First-principles data

According to r²SCAN, orthoferrite YbFeO3 in Pnma (remark: the magnetic order is undecided) has a highest magnetic moment on any atom of 3.76 μB, a μ_0M_s of 0.00 T and an energetic preference for ferromagnetism over the lowest-lying alternative ordering of -105 meV per magnetic atom. As measured, YbFeO3 (Pnma) has a saturation magnetisation of 0.014288 T (weak ferromagnetism of canted antiferromagnet).

At the r²SCAN+rVV10 level, Y4PtS2 in Cmcm (remark: the magnetic order is undecided) shows a highest magnetic moment on any atom of 0.04 μB, a μ_0M_s of 0.03 T and an unsigned degree of spin polarisation at EF of 6 %.

At the r²SCAN+U level, triclinic Sr15Ni16ZrO48 in P1 (remark: the magnetic order is undecided) shows a highest magnetic moment on any atom of 0.90 μB, a μ_0M_s of 0.00 T and an energetic preference for ferromagnetism over the lowest-lying alternative ordering of 0.0 meV per magnetic atom.

At the r²SCAN level, monoclinic Zr32IrTe31 in Cm (remark: the magnetic order is undecided) shows a highest magnetic moment on any atom of 0.05 μB, a μ_0M_s of 0.00 T, an unsigned degree of spin polarisation at EF of 9 % and an energetic preference for ferromagnetism over the lowest-lying alternative ordering of 1 meV per magnetic atom.

According to r²SCAN, La3PtGe3 in Imm2 (remark: the magnetic order is undecided) has a highest magnetic moment on any atom of 0.10 μB, a μ_0M_s of 0.04 T and an unsigned degree of spin polarisation at EF of 30 %.

At the r²SCANh level, rhombohedral Zn8Al15CrO32 in R-3m (remark: the magnetic order is undecided) shows a highest magnetic moment on any atom of 2.45 μB and a μ_0M_s of 0.07 T.

According to r²SCAN+U, orthorhombic V2O3 in Ibca (remark: the magnetic order is undecided) has a highest magnetic moment on any atom of 1.54 μB, a μ_0M_s of 0.00 T and an energetic preference for ferromagnetism over the lowest-lying alternative ordering of -3 meV per magnetic atom. In the lab, V2O3 (monoclinic) shows an ordered moment of 1.2 μB (for V, low-temperature phase).

At the r²SCAN level, trigonal SrRu2O6 in P-31m shows a highest magnetic moment on any atom of 1.41 μB, a μ_0M_s of 0.00 T and an energetic preference for ferromagnetism over the lowest-lying alternative ordering of -207 meV per magnetic atom. Experimentally, it has an ordered moment of 1.3 μB (for Ru).

According to r²SCAN, tetragonal Gd3Ni2Si2N3 in I4/mmm (remark: the magnetic order is undecided) has a highest magnetic moment on any atom of 6.94 μB, a μ_0M_s of 0.00 T, an unsigned degree of spin polarisation at EF of 0.00 % and an energetic preference for ferromagnetism over the lowest-lying alternative ordering of -5 meV per magnetic atom.

According to r²SCAN, hexagonal Ti3Se4 in P6_3/m has a highest magnetic moment on any atom of 0.60 μB, a μ_0M_s of 0.00 T, an unsigned degree of spin polarisation at EF of 9 % and an energetic preference for ferromagnetism over the lowest-lying alternative ordering of -4 meV per magnetic atom.

At the r²SCAN+U level, Sr2GaMoO6 in I4/m shows a highest magnetic moment on any atom of 0.51 μB, a μ_0M_s of 0.00 T and an energetic preference for ferromagnetism over the lowest-lying alternative ordering of -7 meV per magnetic atom.

According to r²SCAN, Ba8NiNb7O28 in Cm (remark: the magnetic order is undecided) has a highest magnetic moment on any atom of 2.09 μB, a μ_0M_s of 0.07 T and an energetic preference for ferromagnetism over the lowest-lying alternative ordering of 0.0 meV per magnetic atom.

According to B3LYP, orthorhombic AlSn15O32 in Fmmm (remark: the magnetic order is undecided) has a highest magnetic moment on any atom of 0.21 μB and a μ_0M_s of 0.02 T.

According to revTPSS, orthorhombic FeCo5 in Cmmm has a highest magnetic moment on any atom of 2.67 μB, a μ_0M_s of 2.00 T, an unsigned degree of spin polarisation at EF of 67 % and an energetic preference for ferromagnetism over the lowest-lying alternative ordering of 108 meV per magnetic atom.

According to r²SCAN, rhombohedral La2Co7 has a highest magnetic moment on any atom of 1.88 μB, a μ_0M_s of 0.81 T, an unsigned degree of spin polarisation at EF of 69 % and an energetic preference for ferromagnetism over the lowest-lying alternative ordering of 13 meV per magnetic atom. Experimentally, La2Co7 (P63/mmc) has a saturation moment per atom of 0.733 μB.

At the r²SCAN+rVV10 level, triclinic Bi24OsAs7S48 in P1 (remark: the magnetic order is undecided) shows a highest magnetic moment on any atom of 0.44 μB, a μ_0M_s of 0.01 T and an energetic preference for ferromagnetism over the lowest-lying alternative ordering of 0.0 meV per magnetic atom.

According to r²SCAN, cubic Fe13Co3 in Pm-3m has a highest magnetic moment on any atom of 2.83 μB, a μ_0M_s of 2.51 T, an unsigned degree of spin polarisation at EF of 44 % and an energetic preference for ferromagnetism over the lowest-lying alternative ordering of 86 meV per magnetic atom.

At the r²SCAN level, DyFeO3 in Pnma (remark: 4f moments left out) shows a highest magnetic moment on any atom of 3.80 μB, a μ_0M_s of 0.00 T and an energetic preference for ferromagnetism over the lowest-lying alternative ordering of -281 meV per magnetic atom. In experiments on it, the saturation magnetisation is 0.01281 T (orthorhombically distorted perovskite).

According to r²SCAN+rVV10, Ni2MnAl in Fm-3m has a highest magnetic moment on any atom of 3.61 μB, a μ_0M_s of 1.17 T, an unsigned degree of spin polarisation at EF of 56 % and an energetic preference for ferromagnetism over the lowest-lying alternative ordering of 48 meV per magnetic atom.

According to r²SCAN, K2NaFeO3 in Cmme has a highest magnetic moment on any atom of 3.51 μB, a μ_0M_s of 0.00 T and an energetic preference for ferromagnetism over the lowest-lying alternative ordering of -234 meV per magnetic atom.

According to r²SCAN, orthorhombic ErNiO3 in Pnma (remark: 4f moments left out) has a highest magnetic moment on any atom of 1.32 μB, a μ_0M_s of 0.23 T and an energetic preference for ferromagnetism over the lowest-lying alternative ordering of 12 meV per magnetic atom.

At the r²SCAN level, La3VSi6O18 in P1 (remark: the magnetic order is undecided) shows a highest magnetic moment on any atom of 1.54 μB, a μ_0M_s of 0.06 T and an energetic preference for ferromagnetism over the lowest-lying alternative ordering of 0.0 meV per magnetic atom.

According to r²SCAN+rVV10, monoclinic Hf6IrMo11O48 in Cm (remark: the magnetic order is undecided) has a highest magnetic moment on any atom of 0.29 μB, a μ_0M_s of 0.01 T and an energetic preference for ferromagnetism over the lowest-lying alternative ordering of 0.0 meV per magnetic atom.

According to r²SCAN, FeAl15Ge16O48 in P312 (remark: the magnetic order is undecided) has a highest magnetic moment on any atom of 3.92 μB, a μ_0M_s of 0.06 T and an energetic preference for ferromagnetism over the lowest-lying alternative ordering of 0.0 meV per magnetic atom.

According to r²SCAN, HfIrGa in P-62m (remark: the magnetic order is undecided) has a highest magnetic moment on any atom of 0.18 μB, a μ_0M_s of 0.02 T, an unsigned degree of spin polarisation at EF of 46 % and an energetic preference for ferromagnetism over the lowest-lying alternative ordering of 2 meV per magnetic atom.

At the r²SCAN level, tetragonal FeCo4Al in P4/nmm shows a highest magnetic moment on any atom of 3.02 μB, a μ_0M_s of 1.65 T, an unsigned degree of spin polarisation at EF of 51 % and an energetic preference for ferromagnetism over the lowest-lying alternative ordering of 104 meV per magnetic atom.

According to r²SCAN, monoclinic Sr2Co2O5 in Cc has a highest magnetic moment on any atom of 2.69 μB, a μ_0M_s of 0.00 T and an energetic preference for ferromagnetism over the lowest-lying alternative ordering of -90 meV per magnetic atom. Experiment gives SrCoO2.5 (Ima2) an ordered moment of 3.12 μB (for Co, give or take 0.13, the larger of two, on the octahedral site, at 10 K, by neutron diffraction, on a powder).

According to r²SCAN+U, Ca3V2O7 in Cmc21 has a highest magnetic moment on any atom of 0.77 μB.

At the r²SCAN level, triclinic WCuGe24Si32P6 in P1 shows a highest magnetic moment on any atom of 0.24 μB, a μ_0M_s of 0.00 T and an energetic preference for ferromagnetism over the lowest-lying alternative ordering of -7 meV per magnetic atom.

At the r²SCAN level, orthorhombic Ru7IrO16 in Immm shows a highest magnetic moment on any atom of 0.70 μB, a μ_0M_s of 0.03 T, an unsigned degree of spin polarisation at EF of 6 % and an energetic preference for ferromagnetism over the lowest-lying alternative ordering of -19 meV per magnetic atom.

At the r²SCAN+rVV10 level, hexagonal Ta2Ni3Ga in P6_3/mmc shows a highest magnetic moment on any atom of 0.45 μB, a μ_0M_s of 0.36 T, an unsigned degree of spin polarisation at EF of 56 % and an energetic preference for ferromagnetism over the lowest-lying alternative ordering of 10 meV per magnetic atom.

At the r²SCAN+U level, Co7GeB16O32 in C2 shows a highest magnetic moment on any atom of 2.64 μB, a μ_0M_s of 0.08 T and an energetic preference for ferromagnetism over the lowest-lying alternative ordering of -4 meV per magnetic atom.